{"formula": "Cd2AsCl", "sg": "P3m1", "xc": "PET-MAD-S 1.6 (machine-learned potential)", "volume [Å^3/atom]": 29.4}
{"formula": "HfZrTi2O8", "sg": "Cm", "case": "palladium incorporated on the titanium sublattice (PdTi) (6-fold site), x_Pd = 25%", "xc": "PBEsol", "calculated largest energy gap near the Fermi level [eV]": 1.636, "calculated HOMO-LUMO energy gap ΔEHL [eV]": 1.636}
{"formula": "Ni2AsBi", "sg": "P-6m2", "case": "(11-20) facet, 3.8-Å-thick slab", "xc": "PBEsol", "E_vac − EF [eV]": 4.13}
{"formula": "D023 HfAl3", "sg": "I4/mmm", "case": "(100) surface, 10.0 Å film", "xc": "PBE", "specific surface energy [J m⁻²]": 1.67}
{"formula": "Ag6AsPO8", "sg": "P23", "xc": "SevenNet-l3i5 (machine-learned potential)", "highest Γ-point phonon frequency of the simulation cell [cm⁻¹]": 898.8, "excess enthalpy over a mechanical mixture of P-43n Ag3PO4 and P-43n Ag3AsO4 [meV per atom]": -0.269}
{"formula": "Al2AsSb", "sg": "P3m1", "case": "(11-20) facet, 6.3-Å-thick slab", "xc": "PBE", "E_vac − E_VBM [eV]": 5.15}
{"formula": "ScInN2", "sg": "R-3m", "case": "Ti substituting for Sc, 1 in 7", "xc": "PBEsol", "a-axis lattice constant [angstrom]": 3.232, "c lattice constant [angstrom]": 15.62, "doped-site bond distance d_avg, averaged over the 6 nearest neighbours [angstrom]": 2.172, "ΔV_atom/V_atom [%]": -0.888}
{"formula": "orthorhombic germanium selenide", "xc": "PBE0", "calculated largest energy gap near the Fermi level [eV]": 2.114, "calculated HOMO-LUMO energy gap ΔEHL [eV]": 2.114, "observed": "band gap = 1.13 eV (single crystal, room-temperature absorption)"}
{"formula": "MoSeTe", "sg": "Cm", "case": "atomically thin sheet, 2-layer stack", "xc": "r²SCAN+rVV10", "remark": "doubtful", "electron affinity (EA) [eV]": 3.89}
{"formula": "MgZn4Se3Te2", "sg": "Cm", "xc": "PET-OMAD-S (machine-learned potential)", "G_Hill [GPa]": 22.12, "E_VRH [GPa]": 58.15, "ν (Hill average)": 0.315}
{"formula": "Sn2SiGeO8", "sg": "Cmmm", "xc": "HSE06@PBE", "calculated energy band gap [eV]": 3.28}
{"formula": "Ga2TeS", "sg": "R3m", "xc": "r²SCAN+D3(BJ)", "me* [m_e]": 0.20}
{"formula": "Ta2Nb3N5", "sg": "P-6m2", "case": "Ti substituting for Ta, 1 in 8", "xc": "PET-MAD-S 1.6 (machine-learned potential)", "energy of substitution [eV]": -1.22}
{"formula": "InGaS2", "sg": "P-6m2", "case": "P substituting for S (next to 3 Ga), 6.25% P", "xc": "PBE", "remark": "doubtful: the moment doesn't fit the electron count, so bands are partly filled on this k-mesh", "net magnetic moment of the simulation cell (spin only) [μ_B]": 0.562, "max. atomic spin moment ms [μ_B]": 0.084}
{"formula": "1T-hafnium diselenide", "case": "atomically thin sheet, 3-layer stack", "xc": "LDA", "electron affinity (EA) [eV]": 5.35}
{"formula": "monoclinic HfO2", "sg": "P21/c", "case": "(010) surface, 5.2 Å film", "xc": "r2SCAN", "electron affinity (EA) [eV]": 1.61, "observed": "HfO2 (phase not stated): electron affinity = 2.7 eV"}